* CdMg2O3 (space group #71): optB88-vdW average electron effective mass 0.25 m0
* AlGa2As3 (space group #186): PET-OMat-S (machine-learned potential) atomic volume 24 Å³/atom
* Cu2Ni (space group #225): MACE-MPA-0 (machine-learned potential) atomic volume 14 Å³/atom
* wurtzite BN: GW (G₀W₀@PBE) computed direct band gap 10.34 eV; vs lab value: BN (hexagonal (layered), P63/mmc): smallest direct gap 6.42 eV (film, 300 K, photocurrent excitation spectroscopy)
* ordered Na0.75Li0.25S (space group #164), +2.4% isotropic strain within the (0001) plane: GW (G₀W₀@PBE) computed E_gap 3.0 eV
* Hf3SiO8 (space group #71), uniaxial strain ε = +1.6% along [010]: DFT (PBEsol) atomic volume 11 Å³/atom
* Sn2ZrS6 (space group #164), under an applied pressure of 3 GPa: r2SCAN+rVV10 computed direct band gap 1.624 eV
* low quartz (SiO2), +1% isotropic strain within the (0001) plane: DFT (PBEsol) ε_s 5; vs lab value: unstrained SiO2 (quartz, P3121): static permittivity 4.5 (at 1.8 GHz)
* NiCoW8Si2 (space group #89): MACE-MPA-0 (machine-learned potential) compression modulus 319 GPa
* L12 Pt3Mn: AM05 C44 140.6 GPa, maximum spin magnetic moment on a single atom 3.661 Bohr magnetons, ν_VRH 0.310, longitudinal wave velocity of the polycrystalline aggregate 4.678 km/s, aggregate shear-wave velocity V_S 2.456 km/s, Debye temperature (elastic) 336.1 K; vs lab value: ordered moment 3.72 μB (for Mn, Mn site, incompletely ordered alloy, polarized neutron diffraction)
* GaSe, 2D sheet: DFT (PBE) unit-cell parameter a 3.811 angstrom, mean NN distance 2.482 angstrom, distance between the outermost atomic planes 4.821 angstrom
* bcc Fe (space group #229): DFT (PBEsol) Debye temperature (elastic) 514.1 K; vs lab value: Debye temperature 470 K (compiled low-temperature limit)
* Al2In3ScN6 (space group #8): PET-OMAD-S (machine-learned potential) formation energy from the elements -0.7 eV/atom
* TiSnSe4 (space group P-3m1): PBE+D3(BJ) atomic volume 23 Å³/atom
* B1 AlN: DFT (PBE) Voigt–Reuss–Hill shear modulus 215.1 GPa, Hill-averaged Young's modulus 502.4 GPa, C11 422.5 GPa, C12 166.6 GPa, C44 304.7 GPa; vs lab value: AlN (P63mc): shear modulus 131 GPa (ceramic, average over several tests, plate impact tests), Young's modulus 320 GPa (295 K, ultrasonic pulse-echo overlap)
* D022 VAl3 (space group I4/mmm): WC mean density of states in a window of roughly ±0.2 eV centred on E_F 0.249 states/eV per atom, average electron speed at the Fermi level 2.002 10⁵ m/s
* WMoS2Se2 (space group P3m1), +0.75% biaxial strain in the (0001) plane: PBE+D3(BJ) atomic volume 19 Å³/atom
* WNbS2Se2 (space group #187), uniaxial strain ε = +1.5% along [11-20]: PBE+D3(BJ) atomic volume 19 Å³/atom
* SnS, sheet: DFT (PBEsol) computed direct band gap 1.294 eV
* ordered InGa0.5Al0.5O3 (space group #8), +1% isotropic strain within the (001) plane: DFT (PBE) strain energy per atom 1.193 meV per atom, avg. in-plane stress (+ = tension) 1.870 GPa
* macedonite (TiPbO3): hybrid DFT (HSE06) computed E_gap 2.9 eV
* SnMn3N (space group #166): DFT (PBE) atomic volume 13 Å³/atom
* LiCdH2 (space group P4/mmm), at 10 GPa: MS2 mean density of states in a window of roughly ±0.2 eV centred on E_F 0.148 states/eV per atom
* SnGeSi2O8 (space group Imm2), +2% biaxial strain in the (010) plane: DFT (PBEsol) m_h* (harmonic average over directions) 1.286 m0, strain energy per atom 15.40 meV per atom, avg. in-plane stress (+ = tension) 12.67 GPa
* Sr3Ru2SnO9 (space group Cmmm), +1.5% biaxial strain in the (001) plane: DFT (PBEsol) mean density of states in a window of roughly ±0.4 eV centred on E_F 0.382 states/eV per atom, spin polarization around the Fermi energy -11.68 %, maximum spin magnetic moment on a single atom 1.282 Bohr magnetons
* In3Lu (space group #221), cell parameters taken from LaIn3: DFT (PBEsol) (remark: doubtful) mean density of states in a window of roughly ±0.2 eV centred on E_F 0.414 states/eV per atom, average electron speed at the Fermi level 7.995 10⁵ m/s
* AgSc (space group #129): DFT (r2SCAN) atomic volume 20 Å³/atom; vs lab value: AgSc (Pm-3m): volume 19.86 Å³/atom (diffraction)
* Al2MgO4 (space group #160), -0.5% isotropic strain within the (0001) plane: DFT (PBE) frequency of the lowest Γ-point optical mode (negative values denote imaginary frequencies) 219.7 1/cm, relative permittivity ε_r (electronic contribution, averaged over directions) 3.125, zero-frequency electronic refractive index (directional average) 1.768, birefringence Δn (n_e − n_o) -0.003; vs lab value: Al2MgO4 (spinel, Fd-3m): refractive index 1.727 (at 589 nm, depends strongly on impurities); unstrained Al2MgO4 (Fd-3m): electronic permittivity 2.95 (square of refractive index, labelled sodium D line)
* NbTi4N5 (space group R-3m): DFT (LDA) mean density of states in a window of roughly ±0.2 eV centred on E_F 0.442 states/eV per atom
* InBPAs (space group #160): DFT (PBEsol) crystallographic density D_x 5.014 g/cm³, mean NN distance 2.141 angstrom, unit-cell parameter a 3.739 angstrom, cell parameter along the c axis 19.00 angstrom, average distance from the B site to its 4 nearest neighbors 2.172 angstrom
* wolframite-type WFeO4, under +0.75% shear between [100] and [010]: DFT (PBE) mean density of states in a window of roughly ±0.4 eV centred on E_F 0.453 states/eV per atom, spin polarization around the Fermi energy -99.81 %, maximum spin magnetic moment on a single atom 3.556 Bohr magnetons; vs lab value: WFeO4 (P2/c): ordered moment 4.75 μB (for Fe, at 30 K, by neutron diffraction, on a powder)
* SnGe2Si3N8 (space group C2), -1.6% biaxial strain in the (001) plane: DFT (PBE) strain energy per atom 8.161 meV per atom, avg. in-plane stress (+ = tension) -6.818 GPa